Calculated properties

Task: estimate the PBE result for PbCP2H5I3 (Amm2, No. 38) (remark: without LO-TO splitting).
Answer: top optical phonon 3080 cm⁻¹

Q: What does LDA give for Sc4InN5 (C2/m, No. 12) (remark: without LO-TO splitting)?
A: The top optical phonon is 611 cm⁻¹.

Q: What does PET-MAD-S 1.6 (machine-learned potential) give for CdHgSSe (R3m, No. 160) (ε_biax = -3% in the (0001) plane) (remark: without LO-TO splitting)?
A: The top optical phonon is 267 cm⁻¹.

Q: What does SevenNet-0+D3(BJ) (machine-learned potential) give for Zn2NCl (P3m1, No. 156) (under biaxial strain of +3% in the (0001) plane, other dimensions fixed) (remark: without LO-TO splitting)?
A: The top optical phonon is 543 cm⁻¹.

Task: estimate the PBEsol result for CdZn3Te4 (P3m1) (-2.4% biaxial strain in the (0001) plane) (remark: without LO-TO splitting).
Answer: top optical phonon 200 cm⁻¹

Q: What does EAM (force field) give for Fe2Co3Ni3 (Fmmm, No. 69) (remark: without LO-TO splitting)?
A: The top optical phonon is 312 cm⁻¹.

Q: What does LDA give for Ca4P2O (I4/mmm) (+2.25% biaxial strain in the (110) plane) (remark: without LO-TO splitting)?
A: The top optical phonon is 474 cm⁻¹.

Task: estimate the LDA result for Al2NAs (Pmn21, No. 31) (remark: without LO-TO splitting).
Answer: top optical phonon 660 cm⁻¹

Task: estimate the PBE result for NaLiSO4 (P63, No. 173) (remark: without LO-TO splitting).
Answer: top optical phonon 1160 cm⁻¹

Q: What does PBE+D3(BJ) give for GaS (R-3m, No. 166) (-1% strain applied along the [1-100] axis) (remark: without LO-TO splitting)?
A: The top optical phonon is 371 cm⁻¹.
Experiment gives GaS (3R rhombohedral R-3m) a highest zone-centre phonon of 362 cm⁻¹ (film, Raman).

Q: What does PET-MAD-S 1.6 (machine-learned potential) give for GaIn5N6 (Amm2) (remark: without LO-TO splitting)?
A: The top optical phonon is 651 cm⁻¹.

Q: What does PBEsol give for Hg2SSe (P3m1) (remark: without LO-TO splitting)?
A: The top optical phonon is 268 cm⁻¹.